Crystal, Space group, Method, Result, lab value
EuAl(BO3)2, R-3, DFT-r2SCAN, volume 10.1 Å³/atom, -
rhombohedral SmRbO2, R-3m, r2SCAN+rVV10, formation energy -2.92 eV/atom, -
Cs2PdAs2, Cmcm, r2SCAN+rVV10, volume 33.1 Å³/atom, -
rhombohedral Pd3Zr, R-3m, DFT-r2SCAN, formation energy -0.84 eV/atom, "Pd3Zr (P63/mmc): formation enthalpy = -337.6 kJ/mol (powder, direct synthesis calorimetry)"